First-principles data

## VNb2CN2 [I4mm]
r2SCAN results
density of states within about 0.2 eV of the Fermi energy: 0.449 states/eV per atom
spin polarization ratio near the Fermi energy: 35.80 %
maximum spin magnetic moment on a single atom: 1.873 Bohr magnetons

## NbTaLi2O6 [C2], +2% equibiaxial strain in (100)
r2SCAN results
calculated Eg: 4.2 eV

## GaScYN3 [Cm]
PBEsol results
CBM effective mass: 0.27 m_0

## Ta2NaLaO7 [I-4m2]
PBEsol results
volume: 15 Å³/atom

## Ti2Hf2S7Se [Cm]
PET-MAD-S 1.6 (machine-learned potential) results
lowest zone-center optical phonon frequency (negative if imaginary): 63.00 cm-1

## ZnO (zinc oxide) [F-43m]
PBEsol results
modulus of rigidity (Hill average): 39.54 GPa
isotropic Young's modulus in the Voigt–Reuss–Hill (VRH) scheme: 108.8 GPa
elastic constant C11: 170.9 GPa
elastic constant C12: 132.5 GPa
elastic constant C44: 63.81 GPa
expt.: ZnO (P63mc): Young's modulus = 124 GPa (298 K); ZnO (wurtzite, P63mc): shear modulus = 45 GPa

## Hf2W3N5 [R-3m]
RPBE results
remark: doubtful: it includes the strain energy of another functional's geometry
formation energy per atom: -0.5 eV per atom

## Mo3Ti3Ge5 [Cm]
LDA results
volume: 17 Å³/atom

## CuCoGeSi [Pmc21], under uniaxial strain of -2.4% in the [010] direction
AM05 results
volume: 13 Å³/atom

## RbCs5Br6 [P2/m]
PBE results
lowest zone-center optical phonon frequency (negative if imaginary): 24.97 cm-1

## Hg4SeTe2S [P1]
PBEsol results
mass density: 7.877 g cm⁻³
⟨dNN⟩: 2.649 angstrom
lattice parameter along the a axis: 7.664 angstrom
lattice parameter b: 7.669 angstrom
unit-cell edge length c: 8.885 angstrom

## PtSrAs [P63/mmc], ε = -3.6% along [1-100], all other strain components zero
r2SCAN results
calculated Eg: 0.0 eV
expt.: unstrained PtSrAs (P63/mmc): band gap = 0 eV (a metal, no gap)

## BiLiNF [R3m]
r2SCAN+D3(BJ) results
direction-averaged hole mass mh (harmonic mean): 1.378 m_0

## MoV6Ba4O16 [Fmm2]
PBE+U results
magnetization M: 0.0 μB/atom

## GeSiO4 [P-421m]
PBE results
volume: 9 Å³/atom

## TiZrEu2O6 [P4/mmm]
LAK results
remark: doubtful
density of states within about 0.2 eV of the Fermi energy: 0.332 states/eV per atom
spin polarization ratio near the Fermi energy: 85.10 %

## Al6PAs5 [Pm], (001) biaxial strain, ε∥ = -4.5%, ε⊥ = 0
LDA results
direction-averaged hole mass mh (harmonic mean): 0.273 m_0

## FeCo [Amm2], -2.4% equibiaxial strain in (100)
PBEsol results
remark: doubtful
energy difference ΔE with respect to the unstrained lattice: 18.10 meV atom⁻¹

## Ge2Sb2Te5 (GST) [Cm], under uniaxial strain of -2.4% in the [001] direction
PBEsol results
calculated Eg: 0.0 eV
expt.: unstrained Ge2Sb2Te5 (phase not stated): optical gap = 0.5 eV (polycrystal, optical absorption)

## LiBa5V4O15 [P1]
PBE+U results
maximum spin magnetic moment on a single atom: 1.010 Bohr magnetons

## VSSe [P3m1], (0001) biaxial strain, ε∥ = +1.6%, ε⊥ = 0
LDA results
calculated Eg: 0.0 eV

## SrPd2Ge2 [I4/mmm]
SevenNet-0 (machine-learned potential) results
volume: 20 Å³/atom

## SnGe5N8 [R-3m]
PBEsol results
remark: doubtful
direction-averaged hole mass mh (harmonic mean): 0.809 m_0

## SiO2 [I4/mmm], +1.5% biaxial strain in the (001) plane
PBE results
volume: 18 Å³/atom
expt.: unstrained SiO2 (P3221): volume = 12.54 Å³/atom (diffraction)